DFT results

LiGe2N3 (Cmc2_1)
functional: hybrid DFT (HSE06)
theoretical widest gap near the Fermi level: 4.378 eV
theoretical gap between filled and empty levels: 4.378 eV
expt.: band gap = 3.9 eV (powder, diffuse reflectance)

Sc3GaIn4N8 (P3m1), neutral antisite In on the Sc sublattice (In_Sc) (site 2 of 3), cell size N_atoms = 48
functional: DFT (r2SCAN)
theoretical widest gap near the Fermi level: 1.124 eV
theoretical gap between filled and empty levels: 1.124 eV

InAs, neutral As-site vacancy (V_As), cell size N_atoms = 32
functional: HSE06+D3(BJ)
theoretical widest gap near the Fermi level: 0.908 eV
theoretical gap between filled and empty levels: 0.081 eV
largest spin moment on one atom: 0.025 μB
expt.: undoped InAs (cubic, F-43m): band gap = 0.36 eV (300 K)

InP (Imm2), Se substituting for P (Se_P), biaxial ε∥ = -1.2% on (110), doping level 1/16
functional: DFT (PBE)
theoretical widest gap near the Fermi level: 0.314 eV
theoretical gap between filled and empty levels: 0.000 eV
expt.: undoped InP (cubic (-43m), F-43m): band gap = 1.35 eV

ZnMg3SiGeO8 (P3m1), neutral O-site vacancy (V_O) (site 3 of 4), cell size N_atoms = 28
functional: DFT (PBEsol)
theoretical widest gap near the Fermi level: 2.313 eV
theoretical gap between filled and empty levels: 2.313 eV

Zn2STe (R3m), Al substituting for Zn (Al_Zn) (next to 3 S and 1 Te), 1/14 substitution
functional: DFT (PBEsol)
theoretical widest gap near the Fermi level: 0.249 eV
theoretical gap between filled and empty levels: 0.000 eV
expt.: undoped ZnS0.5Te0.5 (alloy): band gap = 2.36 eV

YLa3O6 (Pm)
functional: DFT (LDA)
theoretical widest gap near the Fermi level: 3.706 eV
theoretical gap between filled and empty levels: 3.706 eV

SnMg2SiN4 (I-4), neutral Sn self-interstitial (Sn_i), cell size N_atoms = 32
functional: DFT (LDA)
remark: doubtful
theoretical widest gap near the Fermi level: 0.394 eV

ZrHf3O8 (Pmm2), In substituting for Hf (In_Hf) (site 1 of 2), 1/6 substitution
functional: DFT (PBEsol)
theoretical widest gap near the Fermi level: 3.951 eV
theoretical gap between filled and empty levels: 0.000 eV

TiSiO4 (C2), N substituting for O (N_O) (site 5 of 5), 4.17% N doping
functional: DFT (r2SCAN)
theoretical widest gap near the Fermi level: 2.269 eV
theoretical gap between filled and empty levels: 1.272 eV

B3 BeSe, S substituting for Se (S_Se), 1/27 substitution
functional: DFT (PBEsol)
theoretical widest gap near the Fermi level: 2.459 eV
theoretical gap between filled and empty levels: 2.459 eV
expt.: undoped BeSe (adamantine, F-43m): band gap = 4.3 eV (300 K)

Ge5SiN8 (I-4), neutral O in an interstitial position (O_i), cell size N_atoms = 28
functional: hybrid DFT (HSE06)
theoretical widest gap near the Fermi level: 3.367 eV
theoretical gap between filled and empty levels: 3.367 eV

Al4GaN5 (Imm2)
functional: PBE+D3(BJ)
theoretical widest gap near the Fermi level: 3.183 eV
theoretical gap between filled and empty levels: 3.183 eV

CdSeO3 (Pnma)
functional: r2SCAN+D3(BJ)
theoretical widest gap near the Fermi level: 3.771 eV
theoretical gap between filled and empty levels: 3.771 eV

Zr2PbBaO6 (Amm2)
functional: DFT (LDA)
theoretical widest gap near the Fermi level: 3.229 eV
theoretical gap between filled and empty levels: 3.229 eV

NaSb3F10 (P6_3)
functional: HSE06@PBE
theoretical widest gap near the Fermi level: 6.323 eV
theoretical gap between filled and empty levels: 6.323 eV
expt.: band gap = 5.0 eV

SnGeSi2O8 (C2), neutral O self-interstitial (O_i), cell size N_atoms = 24
functional: HSE06@PBE
theoretical widest gap near the Fermi level: 4.401 eV
theoretical gap between filled and empty levels: 4.401 eV

SnTiS3Se (P3m1), Sb substituting for Sn (Sb_Sn), 1/4 substitution
functional: r2SCAN0
theoretical widest gap near the Fermi level: 0.288 eV
theoretical gap between filled and empty levels: 0.000 eV

Al2PAs (R3m)
functional: HSE06@PBE
theoretical widest gap near the Fermi level: 2.071 eV
theoretical gap between filled and empty levels: 2.071 eV

Zn4MnSe5 (R3m)
functional: PBE0
theoretical widest gap near the Fermi level: 2.224 eV
theoretical gap between filled and empty levels: 2.224 eV
largest spin moment on one atom: 4.411 μB

AlGaS3 (R-3)
functional: hybrid DFT (HSE06)
theoretical widest gap near the Fermi level: 2.631 eV
theoretical gap between filled and empty levels: 2.631 eV

Cd4S3Se (P3m1), neutral Cu in an interstitial position (Cu_i), cell size N_atoms = 32
functional: DFT (r2SCAN)
theoretical widest gap near the Fermi level: 0.917 eV
theoretical gap between filled and empty levels: 0.000 eV

Al2GaAs3 (P3m1)
functional: hybrid DFT (HSE06)
theoretical widest gap near the Fermi level: 2.039 eV
theoretical gap between filled and empty levels: 2.039 eV

Ag2BrI (R3m)
functional: HSE06@PBE
theoretical widest gap near the Fermi level: 2.108 eV
theoretical gap between filled and empty levels: 2.108 eV